| Formula | Space group | Case | experiment | Method | Remark | Result |
|---|---|---|---|---|---|---|
| BiSbTe$_{3}$ | C2/m | - | - | optB86b-vdW | - | calculated band gap E$_{g}$ 0.4 eV |
| In$_{3}$BN$_{2}$As$_{2}$ | Cm | same cell size and shape as Ga$_{3}$BN$_{2}$As$_{2}$ | - | r2SCAN | - | calculated band gap E$_{g}$ 0.0 eV |
| KRbCu$_{2}$ZrTe$_{4}$ | P2 | - | - | r2SCAN | - | minimum optical phonon frequency ω$_{min}$ at the Γ point (imaginary modes negative) 56.87 cm-1 |
| MgIn$_{2}$SnAs$_{4}$ | I$\bar{4}$2m | at 1 gigapascals | - | r2SCAN | - | minimum optical phonon frequency ω$_{min}$ at the Γ point (imaginary modes negative) 58.66 cm-1 |
| InGeSb | R-3m | - | - | r2SCAN | without LO-TO splitting | top zone-centre optical mode 229 cm-1 |
| ZrTiPd | Cmcm | - | - | HSE06 | - | formation energy per atom -0.5 eV/atom |
| Sr$_{2}$SnS$_{4}$ | Ama2 | - | volume 26.61 Å³/atom (diffraction) | r2SCAN+SOC | - | cell volume per atom 27 Å3/atom |
| Ag2CdGeS4 | I-4 | +2.25% biaxial strain in the (001) plane, other dimensions held | unstrained Ag2CdGeS4 (Pna21): optical gap 2.32 eV (at an unstated temperature, by diffuse reflectance spectroscopy) | HSE06 | - | calculated smallest valence-to-conduction band gap at the same k-point 1.900 eV; strain energy 8.319 meV per atom; half-trace of the in-plane stress tensor (compression negative) 2.400 GPa |
| Sr4CoCuAg2N2 | I4/mmm | - | - | PBEsol | - | minimum optical phonon frequency ω$_{min}$ at the Γ point (imaginary modes negative) 15.26 cm-1 |
| KCu$_{3}$Se$_{2}$ | P$\bar{3}$m1 | - | - | PET-OMAD-S (machine-learned potential) | without LO-TO splitting | top zone-centre optical mode 341 cm-1 |
| LuBrI$_{2}$ | P2$_{1}$/m | - | - | r2SCAN | doubtful | directionally averaged hole effective mass (harmonic mean) 4.254 m0 |
| In4P3Bi | P-43m | - | - | AM05 | - | minimum optical phonon frequency ω$_{min}$ at the Γ point (imaginary modes negative) 43.19 cm-1 |
| ordered Cs$_{0.5}$Rb$_{0.5}$InO | Cm | - | - | SOGGA | - | average electron effective mass 0.42 m0 |
| ordered Mg$_{0.8}$Zn$_{0.2}$S$_{0.4}$Se$_{0.6}$ | Imm2 | (001)-plane biaxial strain: +1.5%, cell clamped out of plane | - | BLYP | - | calculated smallest valence-to-conduction band gap at the same k-point 2.516 eV |
| Al4PtNi | P2/m | - | - | PBEsol | - | calculated band gap E$_{g}$ 0.0 eV |
| V$_{4}$InC$_{2}$Sb | P$\bar{6}$m2 | - | - | HSE06 | - | calculated band gap E$_{g}$ 0.0 eV |
| HfPdGeSi | Pmn2$_{1}$ | same cell size and shape as TiPdGeSi | - | HSE12 | - | D(E) averaged from about 0.2 eV below to about 0.2 eV above E$_{F}$ 0.264 states/eV per atom |
| Ag$_{4}$Zn | Immm | - | - | r2SCAN | - | minimum optical phonon frequency ω$_{min}$ at the Γ point (imaginary modes negative) 47.77 cm-1 |
| beta-WO$_{3}$ | Pbcn | uniaxial strain ∥ [100]: +1%, transverse dimensions constant | - | r2SCAN | - | minimum optical phonon frequency ω$_{min}$ at the Γ point (imaginary modes negative) -35.98 cm-1 |
| Li$_{2}$BaSnO$_{4}$ | I$\bar{4}$2m | - | - | PBEsol | - | G$_{H}$ 31.24 GPa; Young's modulus (Voigt–Reuss–Hill average) 82.17 GPa; C$_{11}$ 137.7 GPa; C$_{12}$ 54.67 GPa; C$_{13}$ 48.64 GPa |
| Ta$_{2}$Se | P4/nmm | biaxially strained by +3% in the (001) plane | unstrained Ta2Se (P4/nmm): band gap 0 eV (a metal, no gap) | vdW-DF | - | calculated band gap E$_{g}$ 0.0 eV |
| Sn2GeSi | P3m1 | - | - | PBEsol | - | C$_{33}$ 119.0 GPa; C$_{44}$ 25.54 GPa; polycrystalline Poisson's ratio ν (Hill average) 0.291; hardness (Vickers, empirical estimate) 4.014 GPa; v$_{L}$ (polycrystal) 4.215 km/s; v$_{t}$ (polycrystal) 2.289 km/s |
| SrMg2BiSb | Cmcm | - | - | SCAN+rVV10 | - | cell volume per atom 30 Å3/atom |
| InCu | Pmma | - | - | HSE06 | - | formation energy per atom 0.0 eV/atom |